DFT results

## B1 C1 Li1 in P6_3/mmc
hybrid DFT (HSE06) results
calculated direct gap Eg^dir: 1.94 eV
calculated band gap including spin-orbit coupling: 1.62 eV

## Co1 Na5 O2 S1 in P4/mmm
hybrid DFT (HSE06) results
calculated direct gap Eg^dir: 2.77 eV

## Ag2Cu(NO3)4 in P-1
hybrid DFT (HSE06) results
calculated direct gap Eg^dir: 3.50 eV

## K2Mn3(SO4)3(OH)2·2H2O in Cmc2_1
hybrid DFT (HSE06) results
calculated direct gap Eg^dir: 5.09 eV

## RaPb3Cl8 in Pm-3m
r2SCAN+rVV10 results
calculated direct gap Eg^dir: 4.05 eV
calculated band gap including spin-orbit coupling: 3.13 eV

## Na3 Pr1 S6 Tm2 in C2/m
hybrid DFT (HSE06) results
remark: 4f levels left out
calculated direct gap Eg^dir: 3.55 eV

## Mn3Si2Te6 in P-31c
r2SCAN+rVV10 results
calculated direct gap Eg^dir: 0.84 eV
calculated band gap including spin-orbit coupling: 0.45 eV

## I6 Mn2 Pb1 in C2/m
hybrid DFT (HSE06) results
calculated direct gap Eg^dir: 3.44 eV
calculated band gap including spin-orbit coupling: 2.80 eV

## HgTe in P3221
GW (G₀W₀@r2SCAN) results
calculated direct gap Eg^dir: 1.21 eV
quasiparticle residue at the top of the valence band: 0.76
Z(CBM): 0.78
calculated band gap including spin-orbit coupling: 0.94 eV
calculated direct band gap with SOC: 1.01 eV
measured: HgTe (F-43m): band gap 0 eV (a semimetal, at an unstated temperature); HgTe (zincblende, F-43m): band gap 0.0 eV (298 K, zero-gap, direct)

## W2TeSeS2 in P3m1
hybrid DFT (HSE06) results
calculated direct gap Eg^dir: 0.50 eV
calculated band gap including spin-orbit coupling: 0.17 eV
calculated direct band gap with SOC: 0.23 eV

## C18H20N8O2Pt in P-1
r2SCAN+rVV10 results
calculated direct gap Eg^dir: 3.05 eV
calculated band gap including spin-orbit coupling: 2.64 eV

## Cs1 La1 O2 in P6_3/mmc
hybrid DFT (HSE06) results
calculated direct gap Eg^dir: 4.32 eV
calculated band gap including spin-orbit coupling: 4.23 eV

## HfS2 in P63/mmc
hybrid DFT (HSE06) results
calculated direct gap Eg^dir: 2.58 eV
calculated band gap including spin-orbit coupling: 1.82 eV
calculated direct band gap with SOC: 2.58 eV
measured: HfS2 (1T octahedral layered, P-3m1): band gap 1.96 eV

## SnS2 in R-3m
hybrid DFT (HSE06) results
calculated direct gap Eg^dir: 2.48 eV
calculated band gap including spin-orbit coupling: 2.17 eV
calculated direct band gap with SOC: 2.48 eV
measured: SnS2 (CdI2 type, P-3m1): smallest direct gap 2.88 eV (single crystal, forbidden direct transitions, optical absorption); SnS2 (phase not stated): band gap 2.18 eV (bulk)

## F6 Mg1 Te1 in R-3
hybrid DFT (HSE06) results
calculated direct gap Eg^dir: 5.74 eV
calculated band gap including spin-orbit coupling: 5.51 eV
calculated direct band gap with SOC: 5.53 eV

## cubic In2Ge2O7
GW (G₀W₀@r2SCAN) results
calculated direct gap Eg^dir: 3.53 eV
quasiparticle residue at the top of the valence band: 0.77
Z(CBM): 0.84
calculated band gap including spin-orbit coupling: 3.44 eV
calculated direct band gap with SOC: 3.52 eV
measured: In2Ge2O7 (C2/m): band gap 4.43 eV

## C9H7IN2O in P-1
hybrid DFT (HSE06) results
calculated direct gap Eg^dir: 3.81 eV
calculated band gap including spin-orbit coupling: 3.72 eV
calculated direct band gap with SOC: 3.78 eV

## CH3ON5 in Cc
r2SCAN+rVV10 results
calculated direct gap Eg^dir: 3.45 eV

## Eu2 F5 in C2/c
hybrid DFT (HSE06) results
calculated direct gap Eg^dir: 0.21 eV

## I1 O8 Sc1 Tl2 in Cmmm
DFT (r2SCAN) results
calculated direct gap Eg^dir: 0.96 eV
calculated band gap including spin-orbit coupling: 0.76 eV

## CaEu2TeO6 in R-3
hybrid DFT (HSE06) results
calculated direct gap Eg^dir: 1.86 eV

## K5LaO4 in Immm
hybrid DFT (HSE06) results
calculated direct gap Eg^dir: 3.08 eV
calculated band gap including spin-orbit coupling: 2.87 eV

## Mo1 Se2 Te2 W1 in P-6m2
hybrid DFT (HSE06) results
calculated direct gap Eg^dir: 0.62 eV
calculated band gap including spin-orbit coupling: 0.30 eV
calculated direct band gap with SOC: 0.30 eV

## C14H9Cl3N2 in P-1
r2SCAN+rVV10 results
calculated direct gap Eg^dir: 3.68 eV